Computed values

With r2SCAN meta-GGA, we obtain for CCOC [I4/mmm] (evaluated at temperature T = 300 K) a lattice component of thermal conductivity (κ_l) of 2.6 W/mK, a k_L (no isotope scattering) of 2.7 W/mK, a κ_L at 100 nm grain size of 2.3 W/mK, a lattice contribution to the thermal diffusivity of 1.2 mm²/s, a C_V of 2.27 MJ/(m³ K) and an anharmonic linewidth/frequency (heat-capacity-weighted, %) of 6.5.
With r2SCAN+U, we obtain for rhombohedral lanthanum nickel manganese oxide [R-3] a formation energy per atom of -2.84 eV atom⁻¹.
With HSE06+SOC, we obtain for conduction electrons in rocksalt sodium hydride a maximum power factor per unit relaxation time (PF/τ) at 300 K of 17 ×10¹⁰ W/(m K² s), a maximum power factor per unit relaxation time (PF/τ) at 600 K of 46 ×10¹⁰ W/(m K² s) and a maximum power factor per unit relaxation time (PF/τ) at 900 K of 83 ×10¹⁰ W/(m K² s).
Calculations on NdSe2Tl [R-3m] with r2SCAN+SOC yield a σ_aa/τ at zero doping and T = 900 K of 0.0021 ×10¹⁸ per Ω m s and a σ_c/τ (undoped, 900 K) of 0.0022 ×10¹⁸ per Ω m s.
With r2SCAN+U, we obtain for BaKMnO4 [Pnma] (evaluated at temperature T = 300 K) a third-order force as a percentage of the second-order force for classical thermal displacements of 17, a four-phonon scattering as a percentage of all scattering of heat-carrying phonons of 35 and a percentage contribution of tunneling to thermal conductivity of 45.
With r2SCAN+rVV10 and r2SCAN, we obtain for Y3AlSe6 [Cmc21] (remark: signs depend on the cell's orientation) a piezoelectric coefficient d15 of 2.2 pC/N, a piezoelectric coefficient d24 of 0.1 pC/N, a piezoelectric coefficient d31 of -0.5 pC/N, a piezoelectric coefficient d32 of -1.5 pC/N and a piezoelectric coefficient d33 of 1.0 pC/N.
Calculations on BiCuSe3Sr [P2_1/m] with r2SCAN+SOC (remark: The undoped crystal's own electrons and holes change the coefficient by 10 μV/K or more up to 10¹⁸ per cm³ at 300 K, up to 10¹⁹ at 600 K and up to 10²⁰ at 900 K, and the second set's often at heavier doping and lower temperature too. Those values, of which some even have their sign reversed, hang on the gap, and on giving electrons and holes the same relaxation time. r2SCAN usually makes a gap too narrow. HSE06 gives these bands a gap of 0.93 eV) yield an intrinsic σ/τ along the most conductive axis at 300 K of 0.018 ×10¹⁸ per Ω m s, an intrinsic σ/τ along the most conductive axis at 600 K of 1.0 ×10¹⁸ per Ω m s, an intrinsic σ/τ along the most conductive axis at 900 K of 4.1 ×10¹⁸ per Ω m s, a second-largest eigenvalue of the σ/τ tensor at zero doping and 300 K of 0.0045 ×10¹⁸ per Ω m s, a second-largest eigenvalue of the σ/τ tensor at zero doping and 600 K of 0.23 ×10¹⁸ per Ω m s and a second-largest eigenvalue of the σ/τ tensor at zero doping and 900 K of 0.85 ×10¹⁸ per Ω m s.
With r2SCAN+rVV10, we obtain for KPrTe4 [P4/nbm] a cell volume per atom of 35.0 Å³ per atom. In the lab, it shows a volume of 34.89 Å³/atom (diffraction).
Calculations on LiMnO2 [Pmmn] with r2SCAN+U and HSE06 yield a static dielectric constant of 27.3.
With HSE06 hybrid DFT, we obtain for the Si 2p3/2 core level of Si2ON2 [Cmc21] a binding energy below the valence band edge of 99.40 eV.
With r2SCAN+U, we obtain for orthorhombic holmium orthochromite (evaluated at temperature T = 300 K) a median mean free path of heat-carrying phonons of 91 nm, a median v_g of heat-carrying phonons of 3.1 km s⁻¹ and a thermal-conductivity-weighted median phonon lifetime of 26 ps.
With HSE06+SOC, we obtain for conduction electrons in FSbSe2Sr [P4/nmm] a 900 K Seebeck coefficient when doped to 1e+18 carriers per cubic centimeter of -18 μV/K, a 900 K Seebeck coefficient when doped to 1e+19 carriers per cubic centimeter of -37 μV/K, a 900 K Seebeck coefficient when doped to 1e+20 carriers per cubic centimeter of -143 μV/K and a 900 K Seebeck coefficient when doped to 1e+21 carriers per cubic centimeter of -115 μV/K.
Calculations on ZnSeO3 [Pnma] with r2SCAN meta-GGA (remark: without LO-TO splitting) yield a highest-frequency Γ mode without LO–TO splitting of 785 1/cm.
Calculations on Ca2Ti7O16 [R-3] with r2SCAN meta-GGA yield an energy above the convex hull of 43 meV atom⁻¹, an atomization energy per atom of 6.63 eV atom⁻¹ and a calculated density of 4.29 g/cm³.
With r2SCAN+rVV10, we obtain for CrPSe3S [C2/m] (at 600 K) a third-order force as a percentage of the second-order force for classical thermal displacements of 24, a four-phonon scattering as a percentage of all scattering of heat-carrying phonons of 10 and a percentage contribution of tunneling to thermal conductivity of 4.
Calculations on O7ReTb3 [Amm2] (evaluated at temperature T = 300 K) with r2SCAN meta-GGA yield an ω at 50% κ_ph accumulation of 48 1/cm and an ω at 90% κ_ph accumulation of 173 1/cm.